DFT results

* tin dioxide (SnO2) [P3_121], (0001) face, 6.3 Å film: PBE+D3(BJ) VBM depth below vacuum 7.68 eV [experiment: SnO2 (rutile, P42/mnm): ionisation energy 8.5 eV]
* HgSbS3 [P-1], freestanding sheet, 1 layer: PBE+D3(BJ) VBM depth below vacuum 6.20 eV
* In2GaPAs2 [P3m1], (11-20) surface, 8.3 Å film: PW91 VBM depth below vacuum 5.07 eV
* magnesium metagermanate (MgGeO3) [C2/m], (1 0 0) face, 10.7 Å film: PBEsol VBM depth below vacuum 6.60 eV
* wurtzite aluminum antimonide(11-20) slab [P6_3mc], 4.4 Å film: PBEsol VBM depth below vacuum 5.37 eV [experiment: AlSb (phase not stated): ionisation energy 5.22 eV (photothreshold)]
* Ge3SSeTe [Cm], (010) surface, 6.0 Å film: PBEsol VBM depth below vacuum 5.07 eV
* 2H-zinc sulfide(11-20) slab, 3.8 Å film: HSE06@PBE VBM depth below vacuum 7.19 eV [experiment: ZnS (phase not stated): ionisation energy 7.5 eV (photothreshold)]
* Ga2TeSe [Cm], freestanding sheet, 1 layer: PBE+D3(BJ) (remark: doubtful) VBM depth below vacuum 5.05 eV
* hafnium silicate (HfSiO4) [Cmmm], (0 1 0) face, 6.6 Å film: PBEsol VBM depth below vacuum 7.30 eV
* Pt4SeS7, freestanding sheet: BLYP (remark: doubtful) VBM depth below vacuum 6.11 eV
* gallium(II) sulfide (GaS), freestanding sheet: HSE06 VBM depth below vacuum 6.82 eV
* SnSiO4 [Cmmm], (010) surface, 6.4 Å film: PBEsol VBM depth below vacuum 7.57 eV